Crystal; Space group; System; Theory; Remark; Result; experiment
S8 Ta5; C2/m; +1.6% isotropic strain within the (100) plane; r2SCAN+D3(BJ); -; "longest S bond length in the first coordination shell 2.540 Å; out-of-plane strain normal to (100) -0.915 %"; -
Nb2 Re2 S7 Te1; Pm; +0.5% uniaxial strain parallel to [010]; r2SCAN+D3(BJ); -; volume per atom 19.3 Å^3/atom; -
Pt7 W1; I4/mmm; -; EAM (force field); without LO-TO splitting; maximum zone-center phonon frequency (no LO-TO splitting) 157 cm-1; -
Cu2 Mn1 Ni5; I4/mmm; -; MACE-MPA-0 (machine-learned potential); -; "GH 80.02 GPa; VRH-averaged elastic modulus E 206.8 GPa; elastic tensor component C11 230.7 GPa; elastic tensor component C12 135.6 GPa; elastic tensor component C13 133.0 GPa; elastic tensor component C33 227.7 GPa"; -
Rh1 Sn1 Te1; P2₁/c; -; sX-LDA; -; "lowest photon energy hν with α ≥ 10 μm⁻¹ 0.897 eV; optical reflectivity at a wavelength of 589 nm 50.61 %; 589 nm refractive index 4.461; k (589 nm) 2.512; 193 nm refractive index 1.246; k (193 nm) 2.147"; -
SrGeCl6; R-3m; -; r2SCAN; -; formation energy per atom -1.56 eV/atom; -
Cr6 Fe1 Pd5; Immm; -; PBEsol; doubtful; formation energy per atom 0.11 eV/atom; -
MnAgGa2Te4; I-42m; -; r2SCAN; -; net magnetization 0.55 μ_B/atom; -
Ba4 Ge1; I4/m; -; r2SCAN; -; "elastic tensor component C33 39.15 GPa; elastic tensor component C44 6.89 GPa; ν (Hill average) 0.315"; -
I4 Li1 Ni1; P2/m; -; HSEsol; -; computed bandgap 0.00 eV; -
cubic potassium manganese trichloride; -; external pressure of 2 GPa; PBEsol; -; "directional harmonic mean hole mass ⟨1/mh*⟩⁻¹ 0.922 mₑ; largest atomic spin magnetic moment 4.205 μ_B"; KMnCl3 (β, Pnma) at ambient pressure: ordered moment 3.78 μB (for Mn, spiral magnetic structure)
Sn3Ti2SSe9; P3m1; -; r2SCAN+rVV10; -; volume per atom 24.5 Å^3/atom; -
Ge3SiC4; P-6m2; -2% uniaxial strain along [11-20]; r2SCAN+rVV10; -; effective mass of electrons 0.38 mₑ; -
As2 Ca1 In2; P6₃/mmc; -; optPBE-vdW; -; volume per atom 27.9 Å^3/atom; -
LiIrNiGa; F-43m; -; PBEsol; -; volume per atom 12.1 Å^3/atom; -
strontium magnesium tetrafluoride; I4₁/a; -; SevenNet-l3i5 (machine-learned potential); -; bulk elastic modulus 59 GPa; -
1T-niobium(IV) selenide; P3̄m1; -; r2SCAN+D3(BJ); -; formation energy per atom -0.96 eV/atom; -
Ne; P63/mmc; -; LDA; -; computed bandgap 12.00 eV; Ne (Fm-3m): band gap 21.69 eV (experimental value quoted from Haensel et al.)
As4 B1 Ga1 Rb6; C2; -; r2SCAN; -; effective mass of electrons 0.36 mₑ; -
Hg5 Mg2 S5 Se2; Cm; -; r2SCAN; -; formation energy per atom -0.60 eV/atom; -
Fe5 Mn3; I4/mmm; -; PBEsol; without LO-TO splitting; maximum zone-center phonon frequency (no LO-TO splitting) 309 cm-1; -
titanium(III) nitride; P6̄m2; -; r2SCAN; -; computed bandgap 0.00 eV; TiN (phase not stated): band gap 0 eV (metallic, no gap)
Ca1 Pb2 Te3; I4/mmm; -; optB88-vdW; -; effective mass of electrons 0.16 mₑ; -
Mg1 Pb3 Se4; I4/mmm; -; PBEsol; -; k (193 nm) 1.848; -
Br2 Cl4 Ge3; P3̄m1; constrained to the Sn₃Cl₄Br₂ lattice; r2SCAN+rVV10; -; computed bandgap 2.24 eV; -
Pt2 Si2 U1; P4/nmm; -; PBEsol; -; volume per atom 16.9 Å^3/atom; volume 17.07 Å³/atom (diffraction)
Bi1 Cr1 S2; R3̄m; -; r2SCAN; -; formation energy per atom -0.77 eV/atom; -
HfVSe3Te; Pm; -; HSE06; doubtful: it includes the strain energy of another functional's geometry; formation energy per atom -1.08 eV/atom; -
Ag1 Au1 V6; Pm3̄; -; MS2; -; mean density of states in a window of roughly ±0.2 eV centred on EF 1.525 states/eV per atom; -
CmPd₃; Pm3̄m; -; r2SCAN+SOC; -; "mean density of states in a window of roughly ±0.4 eV centred on EF 0.475 states/eV per atom; largest atomic spin magnetic moment 6.585 μ_B; maximum on-site orbital magnetic moment (absolute value) 0.214 μ_B"; -
Co3 Cu1 Ta1 W1; R3m; -; MACE-MPA-0 (machine-learned potential); without LO-TO splitting; maximum zone-center phonon frequency (no LO-TO splitting) 368 cm-1; -
In3 Pd2; P3̄m1; -1.2% isotropic strain within the (0001) plane; WC+SOC; -; mean density of states in a window of roughly ±0.2 eV centred on EF 0.289 states/eV per atom; -